With PBEsol, we obtain for PbZrCaO5 (space group P-1, triclinic) an ε∞ (isotropic average) of 5.367 and a n_avg (long-wavelength limit, mean over directions) of 2.317.
Calculations on BaSrB2O5 (space group P1) with SG4 yield an ε∞ (isotropic average) of 2.961 and a n_avg (long-wavelength limit, mean over directions) of 1.721.
With PBEsol, we obtain for lithium azide (space group I4/mcm, tetragonal) an ε∞ (isotropic average) of 3.432, a n_avg (long-wavelength limit, mean over directions) of 1.852 and a birefringence n∥ − n⊥ relative to the optic axis of -0.415.
With r2SCAN+D3(BJ), we obtain for SnHf3Zn4O12 (space group P-1, triclinic) an ε∞ (isotropic average) of 4.534 and a n_avg (long-wavelength limit, mean over directions) of 2.129.
Calculations on Cu3Y2LaO6 (space group C2/m, monoclinic) with PBEsol yield an ε∞ (isotropic average) of 5.040 and a n_avg (long-wavelength limit, mean over directions) of 2.245.
Calculations on AuK3RbICl2 (space group Pm, monoclinic) with SOGGA yield an ε∞ (isotropic average) of 2.903 and a n_avg (long-wavelength limit, mean over directions) of 1.704.
Calculations on BiAlCd2O6 (space group R3, rhombohedral) (with the lattice vectors of Mg2AlBiO6) with PBEsol (remark: doubtful) yield an ε∞ (isotropic average) of 5.257 and a n_avg (long-wavelength limit, mean over directions) of 2.293.
With r2SCAN+D3(BJ)-ATM, we obtain for gallium(III) selenide (space group I4_1md, tetragonal) an ε∞ (isotropic average) of 5.471, a n_avg (long-wavelength limit, mean over directions) of 2.339 and a birefringence n∥ − n⊥ relative to the optic axis of -0.069. When Ga2Se3 (F-43m) is measured, the refractive index is 2.7 (Wemple-DiDomenico fit to the index from reflectance below the gap). When Ga2Se3 (phase not stated) is measured, the electronic permittivity is 8.9.
Calculations on cubic perovskite lithium tantalate with r2SCAN+D3(BJ) yield an ε∞ (isotropic average) of 4.676, a n_avg (long-wavelength limit, mean over directions) of 2.163 and a birefringence n∥ − n⊥ relative to the optic axis of 0.000. Experimentally, LiTaO3 (R3c) has an electronic permittivity of 4.53 (single crystal, along c, 300 K, infrared reflectivity fit) and a size of the birefringence of 0.002 (at 632.8 nm). Experimentally, LiTaO3 (trigonal, R3c) has a refractive index of 2.176 (at 633 nm).
Calculations on Sr4Y3Sc5O16 (space group Pm) with AK13 yield an ε∞ (isotropic average) of 4.001 and a n_avg (long-wavelength limit, mean over directions) of 2.000.
With PBEsol, we obtain for ordered GaP0.8Sb0.2 (space group I-4m2, tetragonal) (remark: doubtful) an ε∞ (isotropic average) of 12.22, a lattice thermal conductivity at room temperature, averaged over x, y and z of 23.33 W/(m K), an in-plane (⊥ c) lattice thermal conductivity at room temperature of 28.36 W/(m K), a mean κ_lat of the monoisotopic crystal at room temperature of 24.27 W/(m K) and a n_avg (long-wavelength limit, mean over directions) of 3.495.
With PBEsol+D3(BJ), we obtain for ZnAg2Cl4 (space group I-4, tetragonal) an ε∞ (isotropic average) of 3.519, a n_avg (long-wavelength limit, mean over directions) of 1.876 and a birefringence n∥ − n⊥ relative to the optic axis of -0.039.
Calculations on Ga2Ca3O6 (space group I4/mmm, tetragonal) (P = 6 GPa) with LDA yield an ε∞ (isotropic average) of 4.051, a n_avg (long-wavelength limit, mean over directions) of 2.013 and a birefringence n∥ − n⊥ relative to the optic axis of -0.043.
Calculations on Ruddlesden-Popper strontium orthotitanate (space group I4/mmm, tetragonal) with PBEsol yield an ε∞ (isotropic average) of 5.054, a n_avg (long-wavelength limit, mean over directions) of 2.248 and a birefringence n∥ − n⊥ relative to the optic axis of -0.069. Experimentally, it has an electronic permittivity of 4.5 (powder, infrared reflectivity fit).
With r2SCAN, we obtain for ordered Mg0.5Cd0.5Se0.5S0.5 (space group Pc, monoclinic) an ε∞ (isotropic average) of 5.115 and a n_avg (long-wavelength limit, mean over directions) of 2.262.
With PBEsol, we obtain for Bi4Pd4Zr3 (space group I-42m, tetragonal) (remark: doubtful) an ε∞ (isotropic average) of 22.56 and a n_avg (long-wavelength limit, mean over directions) of 4.749.
With PBEsol, we obtain for ordered K0.5Li0.5BeSb (space group P-3m1, trigonal) (remark: doubtful) an ε∞ (isotropic average) of 9.648 and a n_avg (long-wavelength limit, mean over directions) of 3.106.
Calculations on Zn2MgSe3 (space group Cmc2_1, orthorhombic) with HLE16 yield an ε∞ (isotropic average) of 4.540 and a n_avg (long-wavelength limit, mean over directions) of 2.131.
Calculations on CuLu3O6 (space group P-1, triclinic) with PBEsol (remark: doubtful) yield an ε∞ (isotropic average) of 7.121 and a n_avg (long-wavelength limit, mean over directions) of 2.668.
With PBEsol+D3(BJ), we obtain for Cs3RbTe2 (space group P-4m2) an ε∞ (isotropic average) of 3.562, a n_avg (long-wavelength limit, mean over directions) of 1.887 and a birefringence n∥ − n⊥ relative to the optic axis of 0.001.
Calculations on CdKSbCl6 (space group P312, trigonal) with LDA yield an ε∞ (isotropic average) of 3.345, a n_avg (long-wavelength limit, mean over directions) of 1.829 and a birefringence n∥ − n⊥ relative to the optic axis of -0.191.
Calculations on PbThCs2S4 (space group P2/m, monoclinic) with r2SCAN yield an ε∞ (isotropic average) of 5.087 and a n_avg (long-wavelength limit, mean over directions) of 2.255.
Calculations on barium oxide (space group F-43m, cubic) with PBEsol yield an ε∞ (isotropic average) of 3.883, a n_avg (long-wavelength limit, mean over directions) of 1.970 and a birefringence n∥ − n⊥ relative to the optic axis of 0.000. In the lab, BaO (Fm-3m) shows an electronic permittivity of 4 (298 K). In the lab, BaO (rock-salt, Fm-3m) shows a refractive index of 1.98 (at 589 nm).
Calculations on AgYTe2 (space group P-42_1m, tetragonal) with r2SCAN (remark: doubtful) yield an ε∞ (isotropic average) of 9.552 and a n_avg (long-wavelength limit, mean over directions) of 3.091.